At the HSE06 level, Fe<sub>3</sub>Ge [No. 221] (under uniaxial strain of -1% in the [111] direction) shows a V/N of 13 A^3/atom. Measurements on unstrained Fe3Ge (P63/mmc) find a volume of 12.21 Å³/atom (diffraction).